Calculated properties

crystal & symmetry & system & experiment & theory & remark & result \\
\hline
wurtzite indium nitride & - & under biaxial strain of +1.5% in the (0001) plane & InN (F-43m): highest zone-centre phonon 457 cm⁻¹ (film, Raman scattering) & PBE & without LO-TO splitting & top zone-centre optical mode 531 cm^-1 \\
SnGeSe2 & - & sheet, +4% biaxial strain in its plane & - & PBEsol & doubtful & valence band maximum below the vacuum level 5.1 eV \\
CoPtAgAl & P4mm & - & - & PBE & - & bulk modulus B 131 GPa \\
lanthanum yttrium oxide & P3m1 & ε_[0001] = +1.5%, uniaxial & - & PBEsol & without LO-TO splitting & top zone-centre optical mode 488 cm^-1 \\
rutile-type zirconium dioxide & P4_2/mnm & (001) biaxial strain, ε∥ = +1%, ε⊥ = 0 & - & MACE-MPA-0+D3(BJ) (machine-learned potential) & - & strain energy 3.347 meV per atom; mean biaxial stress (tension positive) 3.982 GPa \\
Mg3ZnO4 & C2/m & (001) biaxial strain, ε∥ = +1.5%, ε⊥ = 0 & - & PET-OMat-S (machine-learned potential) & - & strain energy 4.761 meV per atom; mean biaxial stress (tension positive) 5.017 GPa \\
Ti3VO8 & Cm & - & - & PET-OMat-S (machine-learned potential) & - & V/N 12 Å3/atom \\
Sn7ZnO8 & Pmm2 & under biaxial strain of -0.5% in the (001) plane & - & r2SCAN+D3(BJ) & - & unit-cell parameter a 3.796 Å; b-axis length 7.523 Å; c lattice constant 9.545 Å; calculated density 6.241 g/cc; average nearest-neighbor distance ⟨dNN⟩ 2.153 Å; distance from oxygen to the closest atom in its first coordination shell 1.993 Å \\
Sc3AlN4 & I4/mmm & under biaxial strain of +1% in the (001) plane & - & PBEsol & - & strain energy 2.676 meV per atom; mean biaxial stress (tension positive) 4.165 GPa \\
BaSrZrNbO6 & F-43m & - & - & AM05 & doubtful: it includes the strain energy of another functional's geometry & heat of formation -3.0 eV/atom \\
La2I3Br3 & P-6 & under biaxial strain of -3% in the (11-20) plane & - & HSE06 & - & calculated bandgap energy 3.5 eV \\
SnSiO4 & F222 & - & - & r2SCAN & doubtful: it includes the strain energy of another functional's geometry & heat of formation -2.2 eV/atom \\
C14 SrMg2 & - & - & - & r2SCAN+D3(BJ) & - & near-Fermi-level density of states (DOS, window half-width ≈ 0.4 eV) 0.671 states/eV per atom \\
alpha-NiS & P63/mmc & +1% uniaxial strain along [1-100] & unstrained NiS (R3m): highest zone-centre phonon 370 cm⁻¹ (Raman) & LDA & without LO-TO splitting & top zone-centre optical mode 309 cm^-1 \\
AgZr2 & Fmmm & - & - & LDA & - & calculated bandgap energy 0.0 eV \\
tin diselenide & - & 2D form, in-plane uniaxial ε = +2.4%, ⊥ shortest lattice translation, other dimensions kept constant & - & PBE & - & minimum optical phonon frequency ω_min at the Γ point (imaginary modes negative) 102.5 cm^-1 \\
TaNbN2 & C2/m & under biaxial strain of -1.5% in the (001) plane & - & MACE-MPA-0 (machine-learned potential) & - & strain energy 10.00 meV per atom; mean biaxial stress (tension positive) -10.08 GPa \\
tin & Fd-3m & 8 GPa & Sn (Fd-3m) at ambient pressure: band gap 0 eV (at an unstated temperature) & PBE+D3(BJ) & doubtful: the gap is so narrow that the bands may be crossed or inverted & calculated bandgap energy 0.0 eV \\
Pt6TiSi2 & P-6 & - & - & PET-OMat-S (machine-learned potential) & - & V/N 15 Å3/atom \\
PbFCl-type BaFCl & - & +1% strain along [110], no Poisson relaxation & - & LDA & - & calculated lowest direct bandgap 5.178 eV \\
bismuth telluride & - & 2D form & - & PBEsol & - & in-plane ⟨Y2D⟩ 50.71 N/m \\
Al4Se3S & - & sheet & - & PBEsol & - & calculated bandgap energy 2.0 eV \\
CdMg2O3 & P3m1 & - & - & RPBE & - & V/N 14 Å3/atom \\
lithium orthotantalate & Pmn2_1 & ε_[001] = +1%, uniaxial & - & rSCAN & doubtful & harmonic average of the effective mass of holes over crystal directions 3.544 m_e \\
Y3CH5 & P-62m & - & - & SevenNet-l3i5 (machine-learned potential) & - & minimum optical phonon frequency ω_min at the Γ point (imaginary modes negative) -196.6 cm^-1 \\
KNa2AuO2 & I4mm & - & - & HSE06 & doubtful: the step to a band edge, which was taken from another method's bands, may not hold here & calculated lowest direct bandgap 3.598 eV \\
GaAlAsSb & Pm & - & - & LAK & - & harmonic average of the effective mass of holes over crystal directions 0.174 m_e \\
WNbSi4 & C2/m & - & - & PET-MAD-S 1.6 (machine-learned potential) & - & bulk modulus B 175 GPa \\
vacancy-ordered double perovskite cesium platinum iodide & - & - & volume 40.73 Å³/atom (diffraction) & r2SCAN & - & V/N 43 Å3/atom \\
Nb2AsP & Imm2 & under biaxial strain of -0.5% in the (001) plane & - & PET-MAD-S 1.6 (machine-learned potential) & - & strain energy 0.788 meV per atom; mean biaxial stress (tension positive) -1.512 GPa \\
GeSi6C & Pm & ε_[010] = +2.4%, uniaxial & - & r2SCAN & - & near-Fermi-level density of states (DOS, window half-width ≈ 0.2 eV) 0.061 states/eV per atom \\
Ni2CrGaO5 & P63/mmc & - & - & PBE+U & - & maximum local spin moment 3.020 μB \\